Simulation summary

According to LDA, CuScCl4 (I-4) has a formation energy per atom of -1.65 eV per atom.
At the PBEsol level, the Ni-Cu-In compound Ni2CuIn3 (#164) shows a minimum optical phonon frequency ω_min at the Γ point (imaginary modes negative) of 73.04 cm⁻¹.
At the LDA (VWN) level, WNbS2Se2 (#156) shows a calculated electronic band gap of 0.00 eV.
According to r2SCAN, selenium(VI) oxide (SeO3) (#52) has a relative permittivity ε_r (electronic contribution, averaged over directions) of 4.707 and a direction-averaged n(0) of 2.170.
At the PBEsol level, Na2SiSeO6 (#146) shows a formation energy per atom of -1.71 eV per atom.
According to r2SCAN+rVV10, the Sc-Zr-Ru-Rh compound ScZrRuRh (#216) has a formation energy per atom of -0.87 eV per atom.
According to r2SCAN+SOC, TaNb3Ga4 (Cm) has an average volume per atom of 16.4 Å3/atom.
According to HSE06, B1 cadmium(II) selenide (-2.4% isotropic strain within the (110) plane) (remark: doubtful) has a calculated electronic band gap of 0.40 eV. In the lab, CdSe (phase not stated) shows a band gap of 1.7 eV (n-type electrode).
According to HSE06, the Ba-In-Al compound Ba2InAl3 (#8) has a density of states within about 0.2 eV of the Fermi energy of 0.085 states/eV per atom.
At the SCAN+rVV10 level, the Fe-Co compound Fe7Co (#166) shows a density of states within about 0.2 eV of the Fermi energy of 0.676 states/eV per atom, a spin polarization near E_F of -56.50 % and a largest atomic spin magnetic moment of 2.754 Bohr magnetons.
According to r2SCAN, barium cadmium silver germanide (BaCdAgGe2) (#119) has a formation energy per atom of -0.41 eV per atom.
According to LDA, dilithium oxide (Li2O) (#136) (Pnnm starting model) has a calculated electronic band gap of 3.42 eV. In experiments on Li2O (Fm-3m), the band gap is 8.0 eV (single crystal).
According to LDA, manganese aluminium boride MAB phase (#65) (+3% isotropic strain within the (001) plane) has a density of states within about 0.2 eV of the Fermi energy of 0.666 states/eV per atom, a spin polarization near E_F of 10.87 % and a largest atomic spin magnetic moment of 0.474 Bohr magnetons. Experimentally, unstrained Mn2AlB2 (Cmmm) has an ordered moment of 0.71 μB (for Mn, at 1.6 K, by neutron diffraction).
At the r2SCAN+D3(BJ) level, ScGeTe3 (#162) (fixed ScSiTe3 cell) shows a minimum optical phonon frequency ω_min at the Γ point (imaginary modes negative) of 58.30 cm⁻¹.
According to LDA, aluminum orthotantalate (AlTaO4) (#216) (fixed GaTaO4 cell) has a relative permittivity ε_r (electronic contribution, averaged over directions) of 2.236, a direction-averaged n(0) of 1.495 and a signed birefringence (n_ε − n_ω) of 0.000.
According to mBEEF, the Ta-Nb-Cu-Al compound TaNbCu3Al3 (#99) (+3% isotropic strain within the (001) plane) has a density of states within about 0.2 eV of the Fermi energy of 0.549 states/eV per atom.
According to HSE06, the Sr-Ga-Al compound Sr2Ga3Al (#187) has a formation energy per atom of -0.46 eV per atom.
At the HSE06 level, zinc phosphide (Zn7P) (#225) shows a density of states within about 0.2 eV of the Fermi energy of 0.270 states/eV per atom.
At the LDA level, SnGeP2 (#122) shows an average volume per atom of 21.2 Å3/atom.
According to PBEsol, MgAgCl3 (R-3) has a minimum optical phonon frequency ω_min at the Γ point (imaginary modes negative) of 30.76 cm⁻¹, a relative permittivity ε_r (electronic contribution, averaged over directions) of 3.634, a direction-averaged n(0) of 1.906 and a signed birefringence (n_ε − n_ω) of -0.021.
At the HSEsol level, omega-phase titanium (-1.5% [0001] uniaxial strain) shows a density of states within about 0.2 eV of the Fermi energy of 0.412 states/eV per atom, a mean Fermi speed of 2.120 10⁵ m/s, a strain energy of 3.234 meV/atom and a σ_uniaxial (tensile > 0) of -4.742 GPa.
According to HSE06+D3(BJ), InTe (R-3m) (-2.4% biaxial strain in the (0001) plane) has a calculated electronic band gap of 1.15 eV. As measured, unstrained InTe (tetragonal TlSe-type, I4/mcm) has a band gap of 0.4 eV (77 K, scanning tunnelling spectroscopy).
At the PET-OMat-S (machine-learned potential) level, Zn2CdHgS3Se (Amm2) (+1.5% biaxial strain in the (100) plane) shows a minimum optical phonon frequency ω_min at the Γ point (imaginary modes negative) of 31.81 cm⁻¹.
At the SevenNet-0 (machine-learned potential) level, Cs3KH4O4 (P1) shows an incompressibility of 21 GPa.